DFT results

When Ag1 Cl2 Cs2 F4 In1 (I4/mmm) is calculated with r2SCAN, the E_f is -2.27 eV atom⁻¹. As measured, TaSi2 (P6422) has a formation enthalpy of -27.9 kcal/mol (298 K). We ran PBEsol on C40 TaSi2 (P6422) (remark: doubtful: it includes the strain energy of another functional's geometry) and found that its E_f is -0.59 eV atom⁻¹. When WVO₄ (tungsten vanadium oxide) (Cmmm) is calculated with WC (remark: doubtful: it includes the strain energy of another functional's geometry), the E_f is -2.28 eV atom⁻¹. When C1 Hf1 N4 Zr4 (R3m) is calculated with PBEsol, the E_f is -1.79 eV atom⁻¹. When ZrNi₄As₂ (zirconium nickel arsenide) (P4₂/mnm) is calculated with PBEsol, the E_f is -0.62 eV atom⁻¹. We ran PBE+D3(BJ) on Ag₄Te₃ (silver telluride) (R3̄m) (remark: doubtful: it includes the strain energy of another functional's geometry) and found that its E_f is 0.03 eV atom⁻¹. When ordered PbS₀.₅Se₀.₅ (Cm) is calculated with PBE, the E_f is -0.50 eV atom⁻¹. We ran revTPSS on PbSnSSe (R3m) (remark: doubtful: it includes the strain energy of another functional's geometry) and found that its E_f is -0.52 eV atom⁻¹. In experiments on TiTe2 (P-3m1), the formation enthalpy is -50.9 kcal/mol. We ran optB86b-vdW on 1T-TiTe2 (P-3m1) (remark: doubtful: it includes the strain energy of another functional's geometry) and found that its E_f is -0.72 eV atom⁻¹. We ran PBEsol on TaWO₃ (tantalum tungsten oxide) (Cm) and found that its E_f is -1.94 eV atom⁻¹. We ran revTPSS on BPS4 (I-4) (remark: doubtful: it includes the strain energy of another functional's geometry) and found that its E_f is -0.27 eV atom⁻¹. We ran PBE on CrMnAlSb (chromium manganese aluminum antimonide) (P2₁) and found that its E_f is 0.10 eV atom⁻¹. When Rb₂AgInCl₆ double perovskite is calculated with PET-OMat-S (machine-learned potential), the E_f is -1.52 eV atom⁻¹. Experimentally, PtS2 (P-3m1) has a formation enthalpy of -26.64 kcal/mol (298 K). When PtS2 (P-3m1) is calculated with r2SCAN+rVV10 (remark: doubtful: it includes the strain energy of another functional's geometry), the E_f is -0.50 eV atom⁻¹. When the Co-Cu compound CoCu₃ (Pm3̄m) is calculated with PBE, the E_f is 0.18 eV atom⁻¹. We ran PET-MAD-S 1.6 (machine-learned potential) on C1 Si7 (P3m1) and found that its E_f is 0.24 eV atom⁻¹. When Hf1 O8 Si3 (Pmmm) is calculated with PBEsol, the E_f is -2.72 eV atom⁻¹. When Ca6SiGeO2 (Imm2) is calculated with SevenNet-0 (machine-learned potential), the E_f is -1.55 eV atom⁻¹. Experimentally, H2 K1 N1 (P21/m) has a formation enthalpy of -129 kJ/mol (298 K). When H2 K1 N1 (P4₂/ncm) is calculated with PET-OMat-S+D3(BJ) (machine-learned potential), the E_f is -0.47 eV atom⁻¹. We ran r2SCAN on MoPb2 (P6222) and found that its E_f is 0.70 eV atom⁻¹. We ran optB88-vdW on the Fe-Co compound FeCo₂ (P3̄m1) (remark: doubtful: it includes the strain energy of another functional's geometry) and found that its E_f is 0.05 eV atom⁻¹. We ran LDA on a two-dimensional (2D) nanosheet of ordered MoSe₁.₅S₀.₅ and found that its E_f is -0.79 eV atom⁻¹. When MgZn2-type ZrOs₂ is calculated with MACE-MPA-0 (machine-learned potential), the E_f is -0.39 eV atom⁻¹. We ran PET-MAD-S 1.6 (machine-learned potential) on a two-dimensional (2D) nanosheet of ordered W₀.₅Mo₀.₅Te₂ (Pm) (layer count 1) (remark: doubtful: it includes the strain energy of another functional's geometry) and found that its E_f is -0.18 eV atom⁻¹.